| formula | space group | system | method | result | observed |
|---|---|---|---|---|---|
| TiO$_{2}$ | #154 | - | HSE06 | computed E$_{g}$ 5.24 eV | TiO2 (phase not stated): band gap 3.1 eV (298 K) |
| Sr$_{2}$Ti$_{2}$O$_{5}$ | #123 | (101) slab | r2SCAN | work function Φ 2.54 eV | - |
| GdMg$_{2}$Cu$_{9}$ | #194 | - | r2SCAN | bulk modulus 112 GPa | - |
| perovskite PrScO$_{3}$ | - | - | r2SCAN | V/N 13.2 Å³/atom | volume 13.01 Å³/atom (298 K, diffraction) |